Computed values

Ga$_{2}$AlAs$_{3}$ [P3m1] by DFT (LDA) (remark: doubtful) => average ε$_{∞}$ 12.74, static refractive index n(0) averaged over directions 3.570
silicon(IV) oxide (SiO$_{2}$) [I4/mmm], +1% (001) biaxial strain by DFT-r2SCAN => conduction-band effective mass 0.61 m0; vs observed: SiO2 (amorphous): electron mass 0.5 m_e (film, tunnelling effective mass, thermally grown thin oxide, Fowler-Nordheim tunnelling)
cobaltous bromide (CoBr$_{2}$), ultrathin sheet, biaxial in-plane strain ε = -1.5% by MS2 => CBM depth below vacuum 4.95 eV
zinc tin nitride (ZnSnN$_{2}$) [Pm] by PET-OMAD-S (machine-learned potential) => E − E(Pna21 ordering) 93.45 meV atom⁻¹
LiAgH2 [I41/amd] by DFT (LDA) => mass per unit volume 5.669 g/cm3, mean nearest-neighbour (NN) spacing 1.978 Å, a-axis length 3.946 Å, c-axis lattice parameter 8.792 Å, average distance from the H site to its first coordination shell 1.978 Å
sodium trifluorozincate (NaZnF$_{3}$) [Cmcm], 16 GPa by SevenNet-0 (machine-learned potential) => volume per atom 10.2 Å^3/atom; vs observed: NaZnF3 (Pnma) at ambient pressure: volume 11.72 Å³/atom (293 K, diffraction)
MgCdZnS3 [P3m1] by MACE-MPA-0 (machine-learned potential) => formation energy per atom -0.94 eV atom⁻¹
L10 titanium monoaluminide by optB88-vdW => formation energy per atom -0.42 eV atom⁻¹; vs observed: formation enthalpy -72.7 kJ/mol
manganese monotelluride (MnTe) [P6$_{3}$/mmc], +1.5% (11-20) biaxial strain by MACE-MPA-0 (machine-learned potential) => volume per atom 24.3 Å^3/atom; vs observed: unstrained MnTe (Fm-3m): volume 26.73 Å³/atom (diffraction)
AlScHf$_{2}$O$_{7}$ [C2] by optB88-vdW (remark: doubtful) => conduction-band effective mass 2.00 m0
ScBP$_{2}$ [P-3m1], 5 GPa by r2SCAN+rVV10 => D(E) averaged from about 0.2 eV below to about 0.2 eV above E$_{F}$ 0.234 states/eV per atom
W$_{2}$AlN$_{3}$ [Immm] by DFT-PBEsol => volume per atom 9.4 Å^3/atom
SnSSe, ultrathin sheet, biaxial in-plane strain ε = +1.5% by PBEsol+SOC (remark: doubtful) => orientationally averaged effective hole mass (harmonic average) 0.338 m0
Hf2Mo2CN3 [P-6m2] by PET-OMat-S (machine-learned potential) => volume per atom 11.2 Å^3/atom
MgZn$_{5}$S$_{3}$Se$_{3}$ [P3m1] by TPSS => calculated direct gap E$_{g}$,dir 1.813 eV
NaCl-type lanthanum monobismuthide by PET-OMat-S (machine-learned potential) => volume per atom 37.0 Å^3/atom
ordered AlAs$_{0.75}$P$_{0.25}$ [P-43m] by DFT-PBE => elastic constant C$_{44}$ 53.38 GPa
C49-titanium disilicide by DFT-PBEsol => formation energy per atom -0.67 eV atom⁻¹; vs observed: TiSi2 (Fddd): formation enthalpy -170.9 kJ/mol (powder, high-temperature calorimetry)
Sr2ZrSnO6 [I4/m], +1.5% biaxial strain in the (001) plane by DFT-r2SCAN => calculated band gap 4.66 eV
ordered Si$_{0.375}$Ge$_{0.625}$ [Pmm2], +1.5% (100) biaxial strain by DFT-r2SCAN => frequency of the lowest Γ-point optical mode (negative values denote imaginary frequencies) 84.88 cm⁻¹
cubic perovskite lanthanum titanium trioxide by DFT-PBEsol => volume per atom 11.9 Å^3/atom; vs observed: volume 12.05 Å³/atom (diffraction)
NbVO$_{5}$ [Cm], ε$_{biax}$ = -3.6% in the (001) plane, all other strains zero by DFT-PBEsol => conduction-band effective mass 1.36 m0
MnCoPd$_{3}$Ni$_{3}$ [P-4m2], ε_[001] = -1%, uniaxial by DFT-PBEsol => D(E) averaged from about 0.2 eV below to about 0.2 eV above E$_{F}$ 1.097 states/eV per atom, electron spin polarization in an energy window around E$_{F}$ -68.78 %, maximum site-projected spin moment 3.680 μB, elastic strain energy 0.572 meV atom⁻¹, uniaxial stress σ (positive in tension) -1.525 GPa
Ba$_{2}$ZrSnO$_{6}$ [P4/mmm] by rigid-ion Morse (force field) => VRH shear modulus G 99.10 GPa, Young's modulus (Voigt–Reuss–Hill average) 248.2 GPa, Voigt-Reuss-Hill Poisson ratio ν$_{VRH}$ 0.252, aggregate compressional wave velocity V$_{P}$ 6.692 km s⁻¹, transverse wave speed c$_{T}$ in a polycrystalline solid 3.851 km s⁻¹, θ$_{D}$ from elastic constants 523.0 K